Calculated properties

Within DFT-PBE, TmNiGa (Pnma) is found to have a lattice constant a of 6.742 Å, a lattice constant b of 4.247 Å and a lattice constant c of 7.306 Å.
Experimentally, SrCu2O3 (Cmmm) has a = 3.931, b = 11.563, c = 3.493 Å (powder, diffraction, on the paper's own axes). SrCu2O3 (Cmmm) (-1% biaxial strain in the (001) plane) was studied in DFT-PBE, where its lattice constant a equals 3.941 Å, its lattice constant b equals 11.46 Å, its lattice constant c equals 3.581 Å, its density equals 5.392 g/cm³, its mean distance to the nearest neighbour equals 2.020 Å and its shortest distance from Cu to its first shell of neighbours equals 1.893 Å.
Experimentally, unstrained LaAlO3 (pseudocubic perovskite, R-3c) has a density of 6.51 g/cm³ (single crystal, 298 K). Within DFT-PBEsol, LaAlO3 (Imma) (-1% biaxial strain in the (001) plane) is found to have a lattice constant a of 5.291 Å, a lattice constant b of 7.472 Å, a lattice constant c of 5.399 Å, a density of 6.654 g/cm³, a mean distance to the nearest neighbour of 2.005 Å and a shortest distance from La to its first shell of neighbours of 2.461 Å.
Within DFT-PBE, In3GaTe4 (I422) (biaxial ε∥ = +4.5%, (001) plane) is found to have a lattice constant a of 8.832 Å, a lattice constant c of 7.038 Å, a density of 5.593 g/cm³, a mean distance to the nearest neighbour of 3.020 Å, a shortest distance from In to its first shell of neighbours of 2.854 Å and a longest distance from In to its first shell of neighbours of 3.690 Å.
Within DFT-PBEsol, CaAl2ZrO6 (R32) (pressurized to 4.5 GPa) is found to have a lattice constant a of 5.176 Å, a lattice constant c of 12.40 Å, a density of 4.870 g/cm³, a mean distance to the nearest neighbour of 1.920 Å, a shortest distance from Al to its first shell of neighbours of 1.841 Å and a longest distance from Al to its first shell of neighbours of 1.908 Å.
Within DFT-PBEsol, ScInN2 (R-3m) (pressurized to 4 GPa) is found to have a lattice constant a of 3.228 Å, a lattice constant c of 15.44 Å, a density of 6.713 g/cm³, a mean distance to the nearest neighbour of 2.246 Å, a shortest distance from N to its first shell of neighbours of 2.227 Å and a longest distance from N to its first shell of neighbours of 2.304 Å.
Within DFT-PBE, In2NAs (P-4m2) (at 4 GPa) is found to have a lattice constant a of 3.903 Å, a lattice constant c of 5.526 Å, a density of 6.285 g/cm³, a mean distance to the nearest neighbour of 2.321 Å and a mean distance from the N site to its 4 nearest neighbours of 2.240 Å.
In the lab, ScPO4 (xenotime (zircon-type) tetragonal, I41/amd) shows a = 6.571, c = 5.789 Å (300 K, powder XRD). In the lab, unstrained ScPO4 (tetragonal, I41/amd) shows a density of 3.7 g/cm³. pretulite (ScPO4) (+0.75% strain applied along the [110] axis) was studied in DFT-PBEsol, where its lattice constant a equals 6.596 Å, its lattice constant c equals 5.782 Å, its density equals 3.695 g/cm³, its mean distance to the nearest neighbour equals 1.647 Å, its shortest distance from Sc to its first shell of neighbours equals 2.156 Å and its longest distance from Sc to its first shell of neighbours equals 2.249 Å.
Within PBE+U, KNa2NiO3 (Cmcm) is found to have a lattice constant a of 10.31 Å, a lattice constant b of 6.506 Å and a lattice constant c of 6.221 Å.
Eu2Cu4GeSi3 (P4mm) was studied in PBE+U, where its lattice constant a equals 4.173 Å and its lattice constant c equals 10.03 Å.
HfZr2TiN4 (Pmm2) was studied in DFT-PBE, where its lattice constant a equals 3.186 Å, its lattice constant b equals 4.514 Å, its lattice constant c equals 6.375 Å, its density equals 8.419 g/cm³, its mean distance to the nearest neighbour equals 2.222 Å and its shortest distance from Ti to its first shell of neighbours equals 2.189 Å.
Within DFT-PBEsol, Mg3ZnO4 (Cmmm) (biaxial ε∥ = +2.4%, (001) plane) is found to have a lattice constant a of 6.114 Å, a lattice constant b of 8.653 Å, a lattice constant c of 2.957 Å, a density of 4.294 g/cm³, a mean distance to the nearest neighbour of 2.122 Å and a shortest distance from Mg to its first shell of neighbours of 2.108 Å.
In5Al3N8 (P3m1) was studied in DFT-PBE, where its lattice constant a equals 3.395 Å, its lattice constant c equals 22.30 Å, its density equals 5.720 g/cm³, its mean distance to the nearest neighbour equals 2.016 Å, its shortest distance from N to its first shell of neighbours equals 1.879 Å and its longest distance from N to its first shell of neighbours equals 2.205 Å.
TiWTaC3 (P3m1) (-1.5% biaxial strain in the (0001) plane) was studied in DFT-PBEsol, where its lattice constant a equals 3.039 Å, its lattice constant c equals 7.645 Å, its density equals 12.19 g/cm³, its mean distance to the nearest neighbour equals 2.160 Å, its shortest distance from Ta to its first shell of neighbours equals 2.183 Å and its longest distance from Ta to its first shell of neighbours equals 2.199 Å.
Al4Se3S (P3m1) (+3% biaxial strain in the (0001) plane) was studied in PBE+D3(BJ), where its lattice constant a equals 3.794 Å, its lattice constant c equals 15.85 Å, its density equals 3.168 g/cm³, its mean distance to the nearest neighbour equals 2.449 Å, its shortest distance from Al to its first shell of neighbours equals 2.386 Å and its longest distance from Al to its first shell of neighbours equals 2.562 Å.
Cd6Se5Te (P3m1) was studied in DFT-PBE, where its lattice constant a equals 4.432 Å, its lattice constant c equals 21.73 Å, its density equals 5.378 g/cm³ and its mean distance to the nearest neighbour equals 2.698 Å.
Within DFT-PBEsol, GaAlO3 (R32) (biaxial ε∥ = +0.5%, (0001) plane) is found to have a lattice constant a of 4.918 Å, a lattice constant c of 13.19 Å, a density of 5.218 g/cm³, a mean distance to the nearest neighbour of 1.902 Å, a shortest distance from Al to its first shell of neighbours of 1.879 Å and a longest distance from Al to its first shell of neighbours of 1.986 Å.
Experiment gives unstrained HfO2 (phase not stated) a density of 10.01 g/cm³. Within DFT-PBEsol, HfO2 (P42/nmc) (+2% uniaxial strain along [001]) is found to have a lattice constant a of 3.545 Å, a lattice constant c of 5.234 Å, a density of 10.63 g/cm³, a mean distance to the nearest neighbour of 2.050 Å, a shortest distance from O to its first shell of neighbours of 2.050 Å and a longest distance from O to its first shell of neighbours of 2.050 Å.
Within DFT-PBEsol, ZrTeSe4 (Cmmm) (pressurized to 1.5 GPa) is found to have a lattice constant a of 9.010 Å, a lattice constant b of 9.072 Å, a lattice constant c of 3.928 Å, a density of 5.530 g/cm³, a mean distance to the nearest neighbour of 2.650 Å and a mean distance from the Zr site to its 6 nearest neighbours of 2.634 Å.
Within DFT-PBEsol, Li2Ag4O3 (P-3m1) (at 6 GPa) is found to have a lattice constant a of 3.006 Å, a lattice constant c of 13.40 Å, a density of 7.810 g/cm³, a mean distance to the nearest neighbour of 2.130 Å, a shortest distance from Li to its first shell of neighbours of 1.870 Å and a longest distance from Li to its first shell of neighbours of 1.870 Å.
In the lab, PbFCl (tetragonal, P4/nmm) at ambient pressure shows a density of 7.05 g/cm³ (298 K). In the lab, PbFCl (matlockite, P4/nmm) at ambient pressure shows a = 4.106, c = 7.23 Å (299 K, X-ray diffraction). Within DFT-PBEsol, matlockite (PbFCl) (pressurized to 2 GPa) is found to have a lattice constant a of 4.028 Å, a lattice constant c of 7.091 Å, a density of 7.552 g/cm³, a mean distance to the nearest neighbour of 2.679 Å, a shortest distance from Cl to its first shell of neighbours of 3.028 Å and a longest distance from Cl to its first shell of neighbours of 3.516 Å.
MgSnSiO5 (Amm2) was studied in DFT-r2SCAN, where its lattice constant a equals 9.824 Å, its lattice constant b equals 3.707 Å, its lattice constant c equals 9.758 Å, its density equals 4.693 g/cm³, its mean distance to the nearest neighbour equals 1.862 Å and its shortest distance from Si to its first shell of neighbours equals 1.677 Å.
Within DFT-PBE, SrSnS3 (Amm2) (pressurized to 3 GPa) is found to have a lattice constant a of 5.205 Å, a lattice constant b of 7.443 Å, a lattice constant c of 6.257 Å, a density of 4.145 g/cm³, a mean distance to the nearest neighbour of 2.640 Å and a shortest distance from Sn to its first shell of neighbours of 2.517 Å.
TiCrAlC (P63mc) was studied in DFT-PBE, where its lattice constant a equals 2.943 Å, its lattice constant c equals 13.21 Å, its density equals 4.655 g/cm³ and its mean distance to the nearest neighbour equals 2.181 Å.
MgZn2O3 (P-3m1) (pressurized to 12 GPa) was studied in DFT-PBE, where its lattice constant a equals 2.984 Å, its lattice constant c equals 7.288 Å, its density equals 5.998 g/cm³, its mean distance to the nearest neighbour equals 2.098 Å, its shortest distance from Mg to its first shell of neighbours equals 2.077 Å and its longest distance from Mg to its first shell of neighbours equals 2.077 Å.
Experimentally, LaCo2P2 (I4/mmm) has a = 3.814, c = 11.041 Å (tetragonal layered ThCr2Si2-type, powder, diffraction). ThCr2Si2-type LaCo2P2 was studied in DFT-PBEsol, where its lattice constant a equals 3.731 Å, its lattice constant c equals 11.12 Å, its density equals 6.841 g/cm³ and its mean distance to the nearest neighbour equals 2.377 Å.
NbCoCu (Imma) (-0.8% biaxial strain in the (001) plane) was studied in DFT-PBEsol, where its lattice constant a equals 4.641 Å, its lattice constant b equals 4.804 Å, its lattice constant c equals 6.812 Å, its density equals 9.420 g/cm³, its mean distance to the nearest neighbour equals 2.485 Å and its shortest distance from Cu to its first shell of neighbours equals 2.320 Å.
Experiment gives unstrained PtSe2 (CdI2 type, P-3m1) a = 3.732, c = 5.072 Å. Experiment gives unstrained PtSe2 (P-3m1) a density of 9.53 g/cm³. 1T-PtSe2 (biaxial ε∥ = -4.5%, (0001) plane) was studied in PBE+D3(BJ), where its lattice constant a equals 3.602 Å, its lattice constant c equals 5.188 Å, its density equals 10.06 g/cm³, its mean distance to the nearest neighbour equals 2.496 Å, its shortest distance from Se to its first shell of neighbours equals 2.496 Å and its longest distance from Se to its first shell of neighbours equals 2.496 Å.
V2GeO (Cmmm) was studied in DFT-PBEsol, where its lattice constant a equals 5.103 Å, its lattice constant b equals 7.322 Å, its lattice constant c equals 2.612 Å, its density equals 6.484 g/cm³, its mean distance to the nearest neighbour equals 2.117 Å and its shortest distance from Ge to its first shell of neighbours equals 2.538 Å.
NiPd3Ge4 (Pm) (biaxial ε∥ = +1.2%, (001) plane) was studied in DFT-PBEsol, where its lattice constant a equals 5.687 Å, its lattice constant b equals 3.586 Å, its lattice constant c equals 6.014 Å, its density equals 9.049 g/cm³, its mean distance to the nearest neighbour equals 2.444 Å and its shortest distance from Pd to its first shell of neighbours equals 2.425 Å.
Measurements on unstrained SiO2 (high quartz (hexagonal, called α in source), P6222) find a density of 2.533 g/cm³ (high-temperature form). Measurements on unstrained SiO2 (β-quartz (high temperature), P6222) find a = 4.999, c = 5.457 Å (high-temperature phase). Within DFT-PBE, SiO2 (P6222) (+2% biaxial strain in the (0001) plane) is found to have a lattice constant a of 5.209 Å, a lattice constant c of 5.453 Å, a density of 2.336 g/cm³, a mean distance to the nearest neighbour of 1.629 Å, a shortest distance from O to its first shell of neighbours of 1.629 Å and a longest distance from O to its first shell of neighbours of 1.629 Å.
Within DFT-PBEsol, Li2CoMnO4 (I-4m2) is found to have a lattice constant a of 3.970 Å, a lattice constant c of 8.198 Å, a density of 4.928 g/cm³ and a mean distance to the nearest neighbour of 1.923 Å.